First-principles data

HSE06 predicts that NaGeO6I [P312] has a theoretical minimum direct energy gap of 4.923 eV. HSE06 predicts that Sc3In2GaN6 [P3m1] (+2.25% shear strain between [1-100] and [0001]) has a theoretical minimum direct energy gap of 2.284 eV. N12-SX predicts that F2 Sr2 Te1 [I4/mmm, No. 139] has a theoretical minimum direct energy gap of 3.354 eV. CAM-B3LYP predicts that orthorhombic BaSi$_2$ (uniaxial strain ε = -2% along [010]) has a theoretical minimum direct energy gap of 4.280 eV. Experiment gives BaSi2 (Pnma) a smallest direct gap of 1.39 eV (film, 500 nm, 295 K, direct absorption edge from photocurrent spectrum). PBEsol gives N2 O1 Ti2 [C2/m, No. 12] (constrained to the Hf$_2$N$_2$O lattice) a theoretical minimum direct energy gap of 1.399 eV. r²SCAN predicts that zircon-type LuVO4 [I41/amd] (+0.8% biaxial strain in the (001) plane) has a theoretical minimum direct energy gap of 3.333 eV. In the lab, unstrained LuVO4 (I41/amd) shows a band gap of 3.8 eV (single crystal). r2SCANh predicts that Sb2Se2Te [R-3m] (-3% uniaxial strain along [0001]) has a theoretical minimum direct energy gap of 0.528 eV. evGW@r2SCAN gives GaAl4P2As3 [R3m] a theoretical minimum direct energy gap of 2.809 eV. GW (G0W0 from HSE06) predicts that O3 Pb1 Zr1 [R$\bar{3}$c, No. 167] (constrained to the BaZrO$_3$ lattice) has a theoretical minimum direct energy gap of 3.774 eV. HSE06 gives Cd1 Cu2 O8 V2 Zn1 [C2/m, No. 12] (+3% (001) biaxial strain) a theoretical minimum direct energy gap of 2.705 eV. DD-PBE0 predicts that Pt1 S3 Se1 Sn1 [Cm, No. 8] (uniaxial strain ε = +2% along [001]) has a theoretical minimum direct energy gap of 1.626 eV. DD-PBE0 gives Ge1 O4 Ti1 [Cmmm, No. 65] (constrained to the HfGeO$_4$ lattice) a theoretical minimum direct energy gap of 2.314 eV.